Calculated properties

monoclinic ZrGeSiN₄ (Pm) by PBEsol -> electron effective mass 0.64 m_e
Sr2BiTaO6 (Pmm2) by PBE (remark: doubtful) -> electron effective mass 2.15 m_e
monoclinic Sn₂GeSiO₈ (C2/m) by PBEsol -> electron effective mass 0.23 m_e
rhombohedral Li₂TaNbO₆ (R3̄), under biaxial strain of +4.5% in the (0001) plane by LDA (remark: doubtful) -> electron effective mass 0.59 m_e
Cs2PbCdCl6 (P4/mmm) by PBEsol -> electron effective mass 0.37 m_e
rhombohedral Ca₄PdO₆ (R3̄c) by r2SCAN -> electron effective mass 1.72 m_e
rhombohedral In₃AlO₆ (R3), [11̄00] axis strained uniaxially by +0.75% by PBEsol -> electron effective mass 0.20 m_e
Al8P5As3 (Pm), on the lattice of Ga8P5As3 by PBE (remark: doubtful) -> electron effective mass 0.32 m_e
delta-gallium sesquioxide by PBEsol -> electron effective mass 0.23 m_e [experiment: Ga2O3 (beta, monoclinic, C2/m): electron mass 0.28 m_e]
GaAlO3 (R3m) by PBEsol -> electron effective mass 0.29 m_e
orthorhombic perovskite barium metatitanate by LDA -> electron effective mass 0.67 m_e [experiment: BaTiO3 (phase not stated): electron mass 10 m_e (smallest effective mass, slightly oxygen-deficient)]
monoclinic TaNb₂VO₁₀ (Pm), [100] axis strained uniaxially by +1.5% by r2SCAN+D3(BJ) (remark: doubtful) -> electron effective mass 1.42 m_e
chalcopyrite LiInTe2 (I-42d) by PBE+D3 -> electron effective mass 0.20 m_e
beta-lithium orthoarsenate, ε = +2.4% along [001], all other strain components zero by SCAN -> electron effective mass 0.60 m_e
orthorhombic Hf₂ZrGeO₈ (Amm2) by PBE -> electron effective mass 0.74 m_e
trigonal YGaN₂ (P3m1) by PBE -> electron effective mass 0.13 m_e